DFT results

Within DFT-r2SCAN, WB3P5 in P6_3mc, hexagonal is found to have a ρ of 5.19 g/cm^3, an energy above the convex hull of competing phases of 25 meV/atom and a cohesion energy of 5.26 eV atom⁻¹.
Within DFT-r2SCAN, Ca2Ni5B4 in C2/m, monoclinic is found to have a formation energy from the elements of -0.36 eV atom⁻¹.
Within r2SCAN+rVV10, Ba3MnSe5 in P6_3/m, hexagonal is found to have an average volume per atom of 29.0 Å³ per atom.
BaAl2Se2S2 in Fddd, orthorhombic was studied in DFT-HSE06, where its calculated band-gap energy equals 4.25 eV.
silver(I) hydrosulfide in P2_13, cubic was studied in DFT-r2SCAN, where its formation energy from the elements equals -0.11 eV atom⁻¹.
Within DFT-r2SCAN, molybdomenite (lead(II) selenite) is found to have an average volume per atom of 16.0 Å³ per atom. Experimentally, it has a volume of 15.93 Å³/atom (diffraction).
calcia was studied in G0W0 from r2SCAN, where its calculated E_g,dir − E_g (G0W0, no excitonic effects) equals 0.45 eV.
Cs3NiO2(O2)2 in P-1, triclinic (element: O) was studied in r2SCAN+U, where its main component V_zz of the oxygen EFG tensor equals -24.96 10²¹ V/m², its EFG asymmetry parameter η at O equals 0.83, its ¹⁷O quadrupolar coupling constant equals 15.45 MHz and its highest ¹⁷O nuclear quadrupole resonance frequency equals 4.21 MHz.
Within DFT-r2SCAN, Mn4P2Se in Pmmn, orthorhombic is found to have a magnetic moment of 0.00 μ_B/atom.
(As4S4)2(SBr2) in P1, triclinic was studied in r2SCAN+D4, where its average volume per atom equals 28.1 Å³ per atom.
AgCrF3 in P-1 was studied in r2SCAN+U, where its largest site-resolved magnetic moment equals 3.08 μ_B, its saturation magnetization equals 0.00 T and its energetic preference for ferromagnetism over the lowest-lying alternative ordering equals -10.5 meV per magnetic atom.
Within DFT-r2SCAN, Rb3SbS4 in I-43m is found to have a formation energy from the elements of -1.05 eV atom⁻¹.